Computed values

CuAlGe₂P₄ (Pc, No. 7)
functional: DFT-r2SCAN
D_calc: 3.84 g/cm³
formation energy ΔE_cp relative to the most competing phases: 13 meV/atom
cohesive energy of the solid: 3.89 eV atom⁻¹

Ag₂HgGeTeS₃ (Cm, No. 8), V_Te×, Te-rich limit
functional: r²SCAN+rVV10
formation energy E_f: 1.44 eV

PbTi₈Ge₁₅O₄₈ (P1, No. 1), (110) face
functional: DFT-r2SCAN
specific surface energy: 0.67 J m⁻²

HfPo₂ (P3̄m1, No. 164)
functional: r²SCAN+rVV10
bulk modulus K: 27 GPa

Li₈Sr₃Ca₃Si₄N₁₂ (P1, No. 1)
functional: PBEsol ΔSCF, scaled to measurement
predicted lowest Ce³⁺ 4f → 5d excitation energy: 1.81 eV

CuIn₃P₂S₂ (P4̄m2, No. 115), (001) face
functional: the study of adsorption in HSE06+D4 (starting from r²SCAN's structures)
ΔE_ads(CO) at the HSE06-D4 level: -0.45 eV

La2RhCu2 (Cmcm), (010) surface
functional: RPBE
RPBE E_ads(N₂, molecular): -0.21 eV

CdSiN₂ (Pna2₁, No. 33)
functional: r²SCAN+rVV10
bulk modulus K: 194 GPa

Hf₃HgB₄Bi (P3m1, No. 156)
functional: DFT-r2SCAN
G: 66 GPa
Young's modulus: 167 GPa

zinc (P6₃/mmc, No. 194)
functional: RPA on RPBE's orbitals, for r²SCAN+rVV10's lowest face
RPA surface energy: 0.45 J m⁻²

GdLuSiO₅ (P2₁/c, No. 14)
functional: DFT-r2SCAN
G: 62 GPa
Young's modulus: 163 GPa

CsRhGe (P4/nmm, No. 129)
functional: DFT-r2SCAN
calculated band gap: 0.00 eV

LiSr₂AlAs₂Se (P2/m, No. 10)
functional: DFT-r2SCAN
r2SCAN high-frequency relative permittivity: 6.73

CsAgZrS₃ (Cmcm, No. 63)
functional: DD-r²SCANH with spin-orbit coupling
calculated band gap: 1.95 eV

RuPtGa₂ (Fm3̄m, No. 225)
functional: DFT-r2SCAN
E_form: -0.47 eV atom⁻¹

CaMgZr₂N₄ (R3m, No. 160)
functional: DFT-r2SCAN
volume per atom: 13.1 Å³ per atom

Nb₄SiC₃ MAX phase, (101̄2) face
functional: DFT-r2SCAN
specific surface energy: 2.17 J m⁻²

LiAl₇O₂N₆ (Pmc2₁, No. 26)
functional: DFT-r2SCAN
calculated band gap: 4.69 eV

Sr₇Bi₂S₁₀ (C2, No. 5), without spin polarization
functional: r²SCAN+rVV10
D_calc: 4.23 g/cm³
cohesive energy of the solid: 4.49 eV atom⁻¹

TaMo₇Ge₈Si₈ (P4mm, No. 99), (001) face
functional: DFT-r2SCAN
specific surface energy: 1.48 J m⁻²

TiMoN2 (Pmmn), (001) surface
functional: DFT-r2SCAN
*H₂O adsorption energy ΔE from r2SCAN: -0.77 eV
*NH₃ adsorption energy ΔE from r2SCAN: -1.11 eV
E_ads(H₂O) − E_ads(NH₃) (r2SCAN): 0.34 eV

Hf₄PbC₃Bi (P2/m, No. 10)
functional: DFT-r2SCAN
D_calc: 11.89 g/cm³
formation energy ΔE_cp relative to the most competing phases: 10 meV/atom
cohesive energy of the solid: 6.76 eV atom⁻¹
D(E_F): 0.16 per eV per atom

KScO₂ (R3̄m, No. 166)
functional: G0W0 from r²SCAN
calculated G0W0 band gap: 6.31 eV

CsAg₂VO₄ (I4̄2d, No. 122)
functional: r²SCAN+rVV10
D_calc: 6.11 g/cm³
cohesive energy of the solid: 4.48 eV atom⁻¹

Cs₆GaSb₃ (P2₁/m, No. 11)
functional: r²SCAN+rVV10
net spin moment: 0.00 μB per atom

Y₅GaTe₄ (I4/m, No. 87), (001) face
functional: DFT-r2SCAN
adsorption energy of the undissociated NH₃ molecule with the r²SCAN meta-GGA: -1.06 eV

Rb₅Mn₂O₈(O₂)₂ (P1̄, No. 2)
functional: DFT-r2SCAN
volume per atom: 18.3 Å³ per atom

Sr3Sn5 (Cmcm)
functional: DFT-r2SCAN
average energy of a set of vacancies: 0.79 eV

YSc₈GaS₁₀ (P1̄, No. 2), Heᵢ
functional: DFT-r2SCAN
interstitial helium binding energy: -0.37 eV
effective volume of one added helium atom: 3.9 Å3
He-induced change in net cell magnetic moment (one atom added): 0.00 μ_B

KLa₃GeTe₃ (I4₁32, No. 214)
functional: r²SCAN+rVV10
net spin moment: 0.00 μB per atom

calcium cyanamide (R3̄m, No. 166)
functional: DFT-HSE06
E_form: -0.90 eV atom⁻¹
experiment: formation enthalpy = -83.8 kcal/mol (298 K)

CaPt (P4/mmm, No. 123)
functional: DFT-r2SCAN
G: 20 GPa
Young's modulus: 55 GPa